Simulation summary

With GGA-PBEsol, we obtain for FePt₂Ni [P4/mmm] a volume of 13 Å³/atom.
With GGA-PBEsol, we obtain for In₃AlSb₄ [Pmm2] (-1.5% biaxial strain in the (100) plane) a volume of 32 Å³/atom.
Calculations on Sb₂Se₂Te [R3m] with PBE+D3(BJ) yield a volume of 28 Å³/atom. Experiment gives it a volume of 28.79 Å³/atom (diffraction).
With PET-OMat-S (machine-learned potential), we obtain for ReAg [Pm-3m] a volume of 16 Å³/atom.
Calculations on Ba₂ZnTeO₆ [Fm-3m] with LDA yield a volume of 13 Å³/atom.
Calculations on AuTa [P4/mmm] with CHGNet 0.3.0 (machine-learned potential) yield a volume of 18 Å³/atom.
Calculations on SbGaNP [Pm] (-0.75% uniaxial strain along [001]) with GGA-PBEsol yield a volume of 18 Å³/atom.
With PBE+D3(BJ), we obtain for VReS₂Se₂ [P3m1] a volume of 18 Å³/atom.
With MACE-MPA-0 (machine-learned potential), we obtain for Ag₂S [Cmcm] (+2.4% biaxial strain in the (100) plane) (remark: doubtful: it relaxed to a cell whose proportions differ from the given one's by over 8%) a volume of 24 Å³/atom. Measurements on unstrained Ag2S (P21/c) find a volume of 18.90 Å³/atom (diffraction).
Calculations on InB₃N₂As₂ [R3m] (at 12 GPa) with r²SCAN yield a volume of 12 Å³/atom.
Calculations on WTiSe2Te2 [P-6m2] (+1% biaxial strain in the (0001) plane) with rev-vdW-DF2 yield a volume of 24 Å³/atom.
With EAM (force field), we obtain for WFe [Cmmm] (-3.6% biaxial strain in the (001) plane) a volume of 13 Å³/atom.
With PET-OMAD-S (machine-learned potential), we obtain for HfTiSe₄ [P-4m2] (at 2 GPa) a volume of 21 Å³/atom.
With GGA-PBE, we obtain for Ni4GeSi3 [Pm] (+1% uniaxial strain along [100]) a volume of 13 Å³/atom.
With PBE+D3(BJ), we obtain for InP a volume of 26 Å³/atom. As measured, InP (F-43m) has a volume of 25.03 Å³/atom (diffraction).
With r²SCAN, we obtain for ScInN₂ [P4/mmm] (+2.4% uniaxial strain along [110]) a volume of 12 Å³/atom.
With optB88-vdW, we obtain for 3R-WS₂ [R3m] a volume of 18 Å³/atom. Experimentally, it has a volume of 17.74 Å³/atom (diffraction).
Calculations on AlN with LDA yield a volume of 10 Å³/atom. Experiment gives it a volume of 10.43 Å³/atom (diffraction).
With MACE-MPA-0 (machine-learned potential), we obtain for ScNbC₂ [P4/mmm] a volume of 12 Å³/atom.
With PET-MAD-S 1.6 (machine-learned potential), we obtain for B₅N₂P₃ [Imm2] a volume of 9 Å³/atom.
Calculations on cubic CsPbBr3 [Pm-3m] (+3% uniaxial strain along [110]) with r²SCAN yield a volume of 42 Å³/atom. Experimentally, unstrained CsPbBr3 (Pm-3m) has a volume of 40.45 Å³/atom (diffraction).
Calculations on hexagonal Pd₂Si (at 5 GPa) with PET-OMat-S (machine-learned potential) yield a volume of 14 Å³/atom. When Pd2Si (P-62m) at ambient pressure is measured, the volume is 13.94 Å³/atom (diffraction).
Calculations on Fe₂CoPd [Pmmm] (-1.5% biaxial strain in the (010) plane) with MACE-MPA-0 (machine-learned potential) yield a volume of 13 Å³/atom.
With r²SCAN, we obtain for CrMoN2 [P-3m1] (at 4 GPa) (remark: doubtful) a volume of 9 Å³/atom.